First-principles data

1. rubidium oxide (Rb2O) in #62: r2SCAN ρ 4.35 g/cc, cohesive energy 2.49 eV/atom; vs experiment: Rb2O (Fm-3m): density 4 g/cm³, cohesive energy 177.8 kcal/mol, or 2.57 eV per atom (atomization energy per formula unit)
2. V2SiO4 in Fd-3m: PBE net spin moment 0.86 μB per atom
3. IrTeBr in #131: r2SCAN+rVV10 net spin moment 0.00 μB per atom
4. Zn8(ClO4)(NO3)15 in #146: HSE06 computed VBM–CBM gap 4.36 eV
5. MnTi4N5 in #129: r2SCAN mean atomic volume 9.5 Å^3/atom
6. PbSnAs2 in #156: r2SCAN bulk modulus K 33 GPa
7. TlTaBr6 in #216: r2SCAN+rVV10 net spin moment 0.00 μB per atom
8. Tm2Ir3Al in #166: r2SCAN E_form -1.06 eV/atom
9. cubic silicon diphosphide: r2SCAN+rVV10 mean atomic volume 15.6 Å^3/atom; vs experiment: volume 15.36 Å³/atom (diffraction)
10. MnCoIrGe in #216, double counting: fixed, kelvin: 1200: PBEsol+DMFT at 1200 K with a fixed double counting, paramagnetic DMFT-calculated electronic gap of the paramagnet 0.0 eV, largest long-lived local moment along one axis in paramagnetic DMFT 3.5 μB, largest unscreened (instantaneous) local moment along one axis within DMFT 3.64 μB
11. Fr5Co2O7 in #42: r2SCAN+U ρ 6.15 g/cc, ΔE vs. competing phases 44 meV/atom
12. Mg3PoSe2 in #119: r2SCAN+rVV10 computed VBM–CBM gap 1.81 eV
13. cubic nickel diphosphide: r2SCAN modulus of elasticity in shear 120.7 GPa, Young's modulus 288 GPa
14. Rb2PtBr2Cl3 in #139: r2SCAN+rVV10 ρ 4.22 g/cc, ΔE vs. competing phases 42 meV/atom, cohesive energy 3.25 eV/atom, DOS at EF 0.04 per eV per atom
15. La2MoO6 in #15: PBE mean atomic volume 15.2 Å^3/atom; vs experiment: La2MoO6 (I-42m): volume 14.85 Å³/atom (diffraction)
16. BeGaBS4 in #1: HSEsol mean atomic volume 21.0 Å^3/atom